MgCdPt2In2 (#115), under biaxial strain of +2% in the (001) plane, other dimensions fixed / PET-OMAD-S (machine-learned potential) (remark: without LO-TO splitting) / top zone-centre optical mode: 224 cm-1
In5GaAl2O12 (P1) / HSE06 / average volume per atom: 11.4 Å³/atom
Mo4Rh3Pt (#35) / PBEsol / calculated bandgap: 0.00 eV
Hf2TiSi6 (C222) / r2SCAN / heat of formation: -0.46 eV/atom
V2Ag5Au3 (#38) / HSE06 / calculated bandgap: 0.00 eV
rock-salt BaO, under biaxial strain of +0.5% in the (110) plane / r2SCAN (remark: without LO-TO splitting) / top zone-centre optical mode: 106 cm-1 [experiment: unstrained BaO (Fm-3m): highest zone-centre phonon 146 cm⁻¹ (infrared TO mode)]
Mg2Sn4BiAs3 (Cm) / LDA (remark: doubtful: it includes the strain energy of another functional's geometry) / mixing enthalpy with respect to Cmc21 MgSn2As2 and Cmc21 MgSn2Bi2: 23.37 meV per atom
SiO2 (P6322) / N12 / average volume per atom: 16.2 Å³/atom [experiment: SiO2 (P3221): volume 12.55 Å³/atom (diffraction)]
NaAgAu2Se2 (#12) / r2SCAN / average distance from the Na site to its 18 nearest neighbors: 3.892 Å
PtB (#129) / PBEsol / average volume per atom: 11.4 Å³/atom [experiment: PtB (P63/mmc): volume 9.91 Å³/atom (diffraction)]
Lu2Si2O7 (Fd-3m) / r2SCAN+rVV10 / average volume per atom: 9.7 Å³/atom [experiment: Lu2Si2O7 (C2/m): volume 12.51 Å³/atom (293 K, diffraction)]
InAl3SbAs3 (#156), under biaxial strain of -1.5% in the (10-10) plane / PBEsol / elastic strain energy: 4.525 meV per atom / average in-plane stress (tensile positive): -1.907 GPa
Ta4Pd5Pt (Cmmm) / r2SCAN+rVV10 / density of states within about 0.2 eV of the Fermi energy: 0.624 states/eV per atom
MgIn2HfO6 (#146) / AK13 / harmonic mean of the directional hole effective masses: 2.809 m_e
Sr2SiO4 (#11), under 4 GPa / PBEsol / softest optical mode frequency at q = 0 (negative if unstable): 50.99 cm-1 / direction-averaged optical dielectric constant: 3.250 / polarization-averaged long-wavelength refractive index: 1.803 [experiment: Sr2SiO4 (P21/c) at ambient pressure: refractive index 1.7275 (at 589 nm, least principal value, immersion)]
Mo3V (Cmcm) / MACE-MPA-0 (machine-learned potential) / softest optical mode frequency at q = 0 (negative if unstable): 145.2 cm-1
NaScW2O8 (#82) / PET-OMAD-S (machine-learned potential) (remark: without LO-TO splitting) / top zone-centre optical mode: 894 cm-1
SrV2PdO8 (P-3) / r2SCAN / average volume per atom: 13.4 Å³/atom
HfZr2MoN4 (Pmmm) / rSCAN / density of states within about 0.2 eV of the Fermi energy: 0.347 states/eV per atom
SnPb3STe3 (#25) / optB88-vdW (remark: without LO-TO splitting) / top zone-centre optical mode: 186 cm-1
CaLa2SnO6 (#146) / DD-r2SCANH / calculated minimum vertical band gap: 6.919 eV
KLi2SbS4 (#121) / HSE06 / calculated minimum vertical band gap: 3.300 eV
Ga2PBi (#115) / r2SCAN (remark: doubtful: two programs disagree under PBEsol) / phonon thermal conductivity perpendicular to the c-axis at 300 K: 13.83 W/m-K
LiLuS2 (#166) / PET-OMat-S (machine-learned potential) / Voigt–Reuss–Hill shear modulus: 31.49 GPa / polycrystalline Young's modulus (Hill): 78.40 GPa / elastic stiffness constant C11: 122.0 GPa / elastic stiffness constant C12: 31.68 GPa / elastic stiffness constant C13: 21.34 GPa / elastic stiffness constant C33: 80.10 GPa
CoRh2Pt (#119) / HSE06 / density of states within about 0.2 eV of the Fermi energy: 0.603 states/eV per atom / degree of spin polarisation around EF: 29.34 % / highest spin moment of any atom: 2.494 μ_B
LiCd2InTe4 (#121) / PBEsol / average volume per atom: 33.2 Å³/atom
Li2MgCl2Br2 (#65) / PBEsol (remark: doubtful) / harmonic mean of the directional hole effective masses: 0.844 m_e
MnAl2 (#123) / HSE06 (remark: doubtful) / max. Γ phonon freq. (computed cell): 376.5 cm-1
Al4NP2As (#6) / GFN1-xTB (tight binding) (remark: without LO-TO splitting) / top zone-centre optical mode: 459 cm-1
Ti3VCN3 (R3m) / r2SCAN / density of states within about 0.2 eV of the Fermi energy: 0.414 states/eV per atom
In2TaAsO8 (Cmmm) / N12 / harmonic mean of the directional hole effective masses: 2.067 m_e
LaY2F3At6 (Cm) / HSE06+D3(BJ) / calculated bandgap: 2.83 eV